{"formula": "Ta₅WC₄", "sg": "P6₃/mmc, no. 194", "xc": "DFT (r2SCAN)", "G [GPa]": 155, "Young modulus [GPa]": 396}
{"formula": "Cs₃TlMo₂O₈", "sg": "P3̄m1, no. 164", "case": "gap: HSE06, wavelength: 589, thickness: 500", "xc": "r2SCAN with independent particles and HSE06's gap, at long wavelengths", "static refractive index in the independent-particle approximation": 1.82, "IPA birefringence Δn(0) in the static limit": 0.025}
{"formula": "NaCuSnSe2", "sg": "P4/nmm", "xc": "hybrid DFT (HSE06)", "theoretical smallest direct gap [eV]": 0.68, "density [g/cm³]": 5.31, "signed distance to the hull of all other phases (positive above) [meV per atom]": 37}
{"formula": "MnFeO₃", "sg": "Pnma, no. 62", "xc": "r2SCAN+rVV10", "average volume per atom [Å3/atom]": 10.9}
{"formula": "CsMgScSe₂S", "sg": "Cmcm, no. 63", "xc": "r2SCAN+rVV10", "ΔHf [eV atom⁻¹]": -1.79}
{"formula": "Ba2ZrO4", "sg": "P4/mmm", "xc": "r2SCAN+rVV10", "magnetic moment [μB/atom]": 0.00}
{"formula": "YCo₂B₂", "sg": "Fddd, no. 70", "xc": "DFT (PBE)", "bulk elastic modulus [GPa]": 175}
{"formula": "NaNbB₂O₆", "sg": "Pna2₁, no. 33", "xc": "DFT (r2SCAN)", "magnetic moment [μB/atom]": 0.00}
{"formula": "C₃O₃N₃Cl₃", "sg": "P1, no. 1", "xc": "r2SCAN+D4", "theoretical smallest direct gap [eV]": 3.70}
{"formula": "BeAlGeN3", "sg": "Cc", "xc": "DFT (PBE)", "magnetic moment [μB/atom]": 0.00}
{"formula": "AgZn₂BS₄", "sg": "I4̄, no. 82", "xc": "hybrid DFT (HSE06)", "theoretical band gap Eg [eV]": 2.84}
{"formula": "BaHg₂F₆", "sg": "P6̄, no. 174", "xc": "DFT (r2SCAN)", "ΔHf [eV atom⁻¹]": -2.43}
{"formula": "ThSCl", "sg": "Pmmn, no. 59", "xc": "DFT (r2SCAN)", "magnetic moment [μB/atom]": 0.00}
{"formula": "HfIr3", "sg": "P63/mmc", "xc": "DFT (r2SCAN)", "ΔHf [eV atom⁻¹]": -0.78}
{"formula": "Cs₃GdI₆", "sg": "P3̄1c, no. 163", "xc": "DFT (PBE)", "magnetic moment [μB/atom]": 0.70}
{"formula": "NdCuZnP2", "sg": "P2/m", "xc": "DFT (PBE)", "average volume per atom [Å3/atom]": 18.8}
{"formula": "CsBSe₃", "sg": "P2₁/c, no. 14", "xc": "DFT (PBE)", "theoretical smallest direct gap [eV]": 1.71}
{"formula": "pyrite-type MnSe₂", "xc": "hybrid DFT (HSE06)", "theoretical band gap Eg [eV]": 1.73}
{"formula": "Ba2SrY4O9", "sg": "R3c", "xc": "DFT (r2SCAN)", "density [g/cm³]": 5.37, "signed distance to the hull of all other phases (positive above) [meV per atom]": 11, "cohesive energy [eV atom⁻¹]": 6.49}
{"formula": "BaCo₁₂B₆", "sg": "R3̄m, no. 166", "xc": "DFT (r2SCAN)", "largest site-resolved magnetic moment [μB]": 1.36, "net magnetization [T]": 0.61, "unsigned degree of spin polarisation at EF [%]": 9, "magnetic energy difference ΔE = E_other − EFM (lowest-energy other order) [meV per magnetic atom]": 39}
{"formula": "Ba₂MgWN₄", "sg": "I4̄, no. 82", "xc": "hybrid DFT (HSE06)", "magnetic moment [μB/atom]": 0.00}
{"formula": "NiMnAl₂O₆", "sg": "R3, no. 146", "xc": "r2SCAN+U", "density [g/cm³]": 4.87, "signed distance to the hull of all other phases (positive above) [meV per atom]": 53}
{"formula": "YB₂C₂", "sg": "P4/mbm, no. 127", "xc": "DFT (PBE)", "theoretical band gap Eg [eV]": 0.00, "experiment": "band gap = 0 eV (a metal, no gap)"}
{"formula": "BaCu₂Se₂", "sg": "I4/mmm, no. 139", "xc": "DFT (PBE)", "density [g/cm³]": 6.42, "signed distance to the hull of all other phases (positive above) [meV per atom]": 37, "cohesive energy [eV atom⁻¹]": 3.70}
{"formula": "B2 ScPd", "xc": "DFT (PBE)", "ΔHf [eV atom⁻¹]": -0.90, "experiment": "formation enthalpy = -178 kJ/mol, or -0.925 eV per atom (give or take 0.023, by direct synthesis calorimetry)"}
{"formula": "SrAuF", "sg": "P4/nmm, no. 129", "xc": "DFT (r2SCAN)", "density [g/cm³]": 8.09, "signed distance to the hull of all other phases (positive above) [meV per atom]": 91, "cohesive energy [eV atom⁻¹]": 4.46}
{"formula": "CuRhS₂", "sg": "P3m1, no. 156", "xc": "hybrid DFT (HSE06)", "theoretical smallest direct gap [eV]": 1.71}
{"formula": "K₂AgSbS₄", "sg": "I4̄, no. 82", "xc": "DFT (r2SCAN)", "density [g/cm³]": 3.18, "signed distance to the hull of all other phases (positive above) [meV per atom]": 13, "cohesive energy [eV atom⁻¹]": 3.14}
{"formula": "Li₂MnO₃", "sg": "Fddd, no. 70", "xc": "r2SCAN+U", "density [g/cm³]": 3.95, "signed distance to the hull of all other phases (positive above) [meV per atom]": -81, "experiment": "Li2MnO3 (monoclinic C/2m, C2/m): density = 3.868 g/cm³ (powder, pycnometry)"}
{"formula": "BaZnBi₂", "sg": "I4/mmm, no. 139", "xc": "DFT (r2SCAN)", "average volume per atom [Å3/atom]": 32.4}
{"formula": "Cu₅Fe₂Cr₃O₁₀", "sg": "C2/m, no. 12", "xc": "hybrid DFT (HSE06)", "average volume per atom [Å3/atom]": 11.1}
{"formula": "MoN", "sg": "R3m, no. 160", "xc": "DFT (r2SCAN)", "theoretical band gap Eg [eV]": 0.00, "experiment": "MoN (phase not stated): band gap = 0 eV (a metal, no gap)"}